| Compound | Space group | System | measured | Theory | Remark | Result |
|---|---|---|---|---|---|---|
| CsAg3Br6 | P1 | neutral Ag vacancy (6-fold site), 30-atom cell | - | r²SCAN0 | doubtful: a hybrid seldom loses a moment, so this one has probably kept a false state from its start | calculated width of the largest electronic gap close to EF 3.118 eV; calculated HOMO-LUMO gap 0.000 eV; net μ_spin per cell 0.000 μ_B; maximum site-projected spin moment 0.019 μ_B |
| Ru8Al15Sb | No. 5 | - | - | AM05 | - | calculated width of the largest electronic gap close to EF 0.318 eV; calculated HOMO-LUMO gap 0.000 eV |
| MgCdZn2Se4 | No. 25 | - | - | MS-PBEl | - | calculated width of the largest electronic gap close to EF 1.660 eV; calculated HOMO-LUMO gap 1.660 eV |
| BaMgLa2O5 | No. 71 | point defect Cs_Ba, 1 out of 5 | - | MS1 | - | calculated width of the largest electronic gap close to EF 3.368 eV; calculated HOMO-LUMO gap 0.000 eV |
| Te2Se | R3m | P substituting for Se, 1 in 16 | - | r²SCAN+D3(BJ) | - | calculated width of the largest electronic gap close to EF 0.607 eV; calculated HOMO-LUMO gap 0.000 eV |
| La4MnOS6 | No. 186 | point defect N_O, 1 out of 4 | - | PBEsol | not the ground state | calculated width of the largest electronic gap close to EF 0.659 eV; calculated HOMO-LUMO gap 0.000 eV |
| Zn3S2Te | No. 160 | point defect O_i[0], periodic cell with 24 atoms | - | PBEsol | - | calculated width of the largest electronic gap close to EF 0.353 eV; calculated HOMO-LUMO gap 0.353 eV |
| TlCdCl3 | Imma | Se substituting for Cl (site 2 of 2), 1 in 18 | - | HSE06 | - | calculated width of the largest electronic gap close to EF 1.359 eV; calculated HOMO-LUMO gap 1.359 eV; net μ_spin per cell 1 μ_B; maximum site-projected spin moment 0.620 μ_B |
| SrTa2O6 (strontium metatantalate) | No. 62 | - | band gap = 4.4 eV (powder, diffuse-reflection absorption spectroscopy) | HSE06 | - | calculated width of the largest electronic gap close to EF 4.860 eV; calculated HOMO-LUMO gap 4.860 eV |
| Hg3ZrS2Cl6 | P21/c | Au substituting for Hg (site 1 of 2), 1 in 6 | - | HSE06 | doubtful: the run may have ended in a false, metastable or unconverged electronic or spin state | calculated width of the largest electronic gap close to EF 2.381 eV; calculated HOMO-LUMO gap 0.000 eV; net μ_spin per cell 0.000 μ_B; maximum site-projected spin moment 0.000 μ_B |
| HfTeSe4 | - | sheet | - | HISS | - | calculated width of the largest electronic gap close to EF 1.599 eV; calculated HOMO-LUMO gap 1.599 eV |
| CsHIF7 | No. 2 | point defect Tl_Cs, 1 out of 4 | - | DD-r²SCANH | - | calculated width of the largest electronic gap close to EF 9.255 eV; calculated HOMO-LUMO gap 9.255 eV |